DFT results

Task: estimate the CHGNet 0.3.0 (machine-learned potential) result for ordered PtGe<sub>0.5</sub>Si<sub>0.5</sub> in P2<sub>1</sub>/m, #11 (remark: doubtful: it relaxed to a cell whose proportions differ from the given one's by over 8%).
Answer: mean atomic volume 17 Å^3/atom

When CsPbI3 (Pnma) is measured, the volume is 44.39 Å³/atom (293 K, diffraction).
Q: What does GGA-PBEsol give for α-cesium lead triiodide?
A: The mean atomic volume is 49 Å^3/atom.

Experiment gives unstrained ScSe (Fm-3m) a volume of 20.09 Å³/atom (diffraction).
Task: estimate the PBE+D3(BJ) result for ScSe in P-3m1 (+1% biaxial strain in the (0001) plane).
Answer: mean atomic volume 22 Å^3/atom

Task: estimate the PET-OMAD-S (machine-learned potential) result for Cu3Ag3Sn2 in Pmm2 (+1% biaxial strain in the (001) plane).
Answer: mean atomic volume 16 Å^3/atom

Q: What does GGA-PBE give for ordered W<sub>0.5</sub>Mo<sub>0.5</sub>O<sub>3</sub> in Cmcm, #63 (Cmcm configuration, 100% heteroatomic pairs)?
A: The mean atomic volume is 14 Å^3/atom.

Q: What does GGA-PBEsol give for Sr<sub>2</sub>NbTiO<sub>6</sub> in P4/mmm, #123?
A: The mean atomic volume is 13 Å^3/atom.

Q: What does Stillinger-Weber (force field) give for Cd2SSe in P3m1 (P3m1 order with 33% unlike pairs)?
A: The mean atomic volume is 26 Å^3/atom.

Q: What does PET-MAD-S 1.6 (machine-learned potential) give for Cs<sub>2</sub>NaBr<sub>3</sub> in P-3m1, #164?
A: The mean atomic volume is 40 Å^3/atom.

In experiments on unstrained ZnCr2O4 (Fd-3m), the volume is 10.32 Å³/atom (298 K, diffraction).
Task: estimate the rigid-ion Morse (force field) result for ZnCr2O4 in Fd-3m (-2.4% biaxial strain in the (001) plane) (remark: not the ground state).
Answer: mean atomic volume 10 Å^3/atom

Experimentally, NiFe (P4/mmm) has a volume of 11.49 Å³/atom (diffraction).
Q: What does r²SCAN give for L10 NiFe in P4/mmm?
A: The mean atomic volume is 11 Å^3/atom.

Task: estimate the MACE-MPA-0 (machine-learned potential) result for Fe8Co5Ni3 in P2/m (+1.6% biaxial strain in the (001) plane) (remark: doubtful: it relaxed to a cell whose proportions differ from the given one's by over 8%).
Answer: mean atomic volume 12 Å^3/atom

Q: What does r2SCAN+D3(BJ) give for TaPtS<sub>4</sub> in P2/m, #10 (at 1.5 GPa)?
A: The mean atomic volume is 19 Å^3/atom.